Within r2SCAN, ordered Ta0.5Nb0.5B2 (Immm) is found to have a states at the Fermi level of 0.32 per eV per atom.

Within r2SCAN, SnNi2Sc6 (Immm) is found to have a mean Bader charge (Sc) of 1.15 e, a mean Bader charge (Ni) of -2.28 e and a mean Bader charge (Sn) of -2.32 e.

Ga2Au2La (I4/mmm) was studied in r2SCAN, where its elastic constant (C11) equals 147 GPa, its elastic constant (C12) equals 53.9 GPa, its elastic constant (C13) equals 87.2 GPa, its elastic constant (C33) equals 139 GPa, its elastic constant (C44) equals 37.9 GPa and its elastic constant (C66) equals 23.0 GPa.

Within r2SCAN, Na4Al3Ta(PO4)6 (P1) is found to have a nearest neighbours (P–O) of 1.50 Å, a nearest neighbours (Al–O) of 1.81 Å, a nearest neighbours (Ta–O) of 1.95 Å and a nearest neighbours (Na–O) of 2.30 Å.

Within r2SCAN+rVV10, C4S6 (P21/c) is found to have an energy above hull of 315 meV/atom, a cohesive energy of 4.61 eV/atom and a density of 2.10 g/cm³.

Bi2Ag2Ba (I4/mmm) was studied in r2SCAN+rVV10, where its electrons per atom (filled shells, Ba 5p) equals 6.0, its band centre from the Fermi level (filled shells, Ba 5p) equals -14.33 eV, its electrons per atom (filled shells, Ag 4d) equals 9.9, its band centre from the Fermi level (filled shells, Ag 4d) equals -5.01 eV, its electrons per atom (filled shells, Bi 6s) equals 1.8 and its band centre from the Fermi level (filled shells, Bi 6s) equals -11.29 eV.

Mo3PtCuN (P213) was studied in r2SCAN, where its elastic constant (C11) equals 466 GPa, its elastic constant (C12) equals 207 GPa and its elastic constant (C44) equals 144 GPa.

Ir2Am2SrBa3O12 (P-4) was studied in r2SCAN, where its magnetisation equals 0.32 T and its spin polarisation at Fermi level equals 100 %.

monoclinic AlGaO3 was studied in r2SCAN, where its elastic constant (C44) equals 69.4 GPa, its elastic constant (C55) equals 94.8 GPa, its elastic constant (C66) equals 117 GPa, its elastic constant (C15) equals -20.3 GPa, its elastic constant (C25) equals 16.5 GPa and its elastic constant (C35) equals 13.9 GPa.

Ba3Ir4Zn2 (C2/m) was studied in r2SCAN, where its states at Fermi level with spin-orbit coupling equals 0.59 per eV per atom.

Within r2SCAN, Fe2La2P2N (C2/m) is found to have a resistivity times mean free path along worst axis of 58.2 ×10⁻¹⁶ Ω m².

AgHgInF6 (P42nm) was studied in r2SCAN, where its energy above hull equals 36 meV/atom, its cohesive energy equals 3.24 eV/atom, its density equals 6.18 g/cm³ and its formation energy with spin-orbit coupling equals -2.008 eV/atom.

Within GW (G₀W₀@r2SCAN), TiS3 (P21/m) is found to have a calculated least direct gap of 1.14 eV, a quasiparticle weight at valence top of 0.73 and a quasiparticle weight at conduction bottom of 0.71. Experiment gives it a band gap of 1.07 eV (optical absorption).

Within r2SCAN+rVV10, TlAuPuTe3 (Cmcm) is found to have an electron mass (along a) of 5.8 m_e, an electron mass (along c) of 17 m_e and an electron mass (along b) of 30 m_e.

PtPd7 (Fm-3m) was studied in r2SCAN, where its magnetisation equals 0.29 T and its spin polarisation at Fermi level equals -47 %.

Within r2SCAN, Al2Fe3 (Fdd2) is found to have a resistivity times mean free path along worst axis of 20.3 ×10⁻¹⁶ Ω m² and a spin polarisation of current of 65 %.